DFT results

Formula  Symmetry  Theory  Remark  Formation energy [eV/atom]  measured
cubic hafnium oxide  Fm-3m, cubic  DFT-PBEsol  -  -3.49  HfO2 (phase not stated): formation enthalpy = -271.1 kcal/mol, or -3.919 eV/atom (298 K)
rock-salt ScS  Fm-3m  r2SCAN+rVV10  -  -2.19  formation enthalpy = -413 kJ/mol (NaCl type, 298 K)
trigonal Mg2Cd2HgSe5  P3m1, trigonal  DFT-PBEsol  doubtful: it includes the strain energy of another functional's geometry  -0.74  -
orthorhombic TiRhAl2  Pmc21, orthorhombic  SCAN  doubtful: it includes the strain energy of another functional's geometry  -0.71  -
monoclinic Al2TaSbO8  Cm, monoclinic  DFT-PBE  doubtful: it includes the strain energy of another functional's geometry  -2.46  -
tetragonal ZrWTe8  P422, tetragonal  DFT-PBEsol  doubtful: it includes the strain energy of another functional's geometry  -0.29  -
trigonal VWSb2  P-3m1, trigonal  DFT-r2SCAN  doubtful: it includes the strain energy of another functional's geometry  0.27  -
hexagonal Mn6GaBi  P-6m2, hexagonal  PET-OMat-S (machine-learned potential)  -  0.22  -
V2Sn3S8Se2  P3m1  PBE+D3(BJ)  -  -0.56  -
trigonal In2GaP2Sb  P3m1, trigonal  PBE+D3(BJ)  -  -0.13  -
RuPdSi2  P21  DFT-r2SCAN  doubtful: it includes the strain energy of another functional's geometry  -0.55  -
marcasite-type iron diselenide  -  revTPSS  doubtful: it includes the strain energy of another functional's geometry  -0.37  formation enthalpy = -108.7 kJ/mol, or -0.3755 eV/atom (powder, 298.15 K, assessed thermochemical data)
Y3LiAg2Mg3  Amm2  DFT-r2SCAN  -  -0.07  -
HfSiO4  P-4m2  DFT-PBE  doubtful  -2.52  HfSiO4 (I41/amd): formation enthalpy = -2050 kJ/mol (powder, 298 K, drop solution calorimetry)
rock-salt NbC  Fm-3m  DFT-PBE  -  -0.64  formation enthalpy = -33.2 kcal/mol (298 K)
trigonal ZrNb2N3  P-3m1, trigonal  DFT-PBEsol  -  -1.46  -
PbCdS2  I4/mcm  DFT-PBE  -  -0.42  -
α-SnCN2H5I3  Amm2, orthorhombic  PBE+D3  -  -0.47  -
trigonal YVZr2  P3m1, trigonal  DFT-r2SCAN  doubtful: it includes the strain energy of another functional's geometry  0.24  -
orthorhombic Re3Al  Cmcm, orthorhombic  SCAN  doubtful: it includes the strain energy of another functional's geometry  -0.02  -
PbCdTe2  P-6m2  DFT (LDA)  doubtful: it includes the strain energy of another functional's geometry  -0.06  -
CdHgZnSe3  Imm2  SevenNet-l3i5 (machine-learned potential)  -  -0.50  -
CrNbC2  R-3m  DFT-r2SCAN  doubtful: it includes the strain energy of another functional's geometry  -0.30  -
cubic VNiSi  F-43m, cubic  WC  -  -0.36  -
Cd3PbO4  I4mm  rVV10  -  -0.95  -
trigonal HfWCN  P3m1, trigonal  MACE-MPA-0 (machine-learned potential)  -  -0.54  -
tetragonal Ru2Cu  I4/mcm, tetragonal  DFT-PBE  -  0.44  -
trigonal Cu2GaAlO4  P-3m1, trigonal  DFT-PBEsol  -  -1.77  -
WRuC  R3m  DFT (LDA)  doubtful: it includes the strain energy of another functional's geometry  0.16  -
trigonal CsTlSnF6  P3m1, trigonal  DFT-PBE  -  -2.51  -
TiPtSi  F-43m  DFT-r2SCAN  -  -1.04  -
MnFeCo6  P4/mmm  DFT-PBEsol  doubtful: it includes the strain energy of another functional's geometry  0.09  -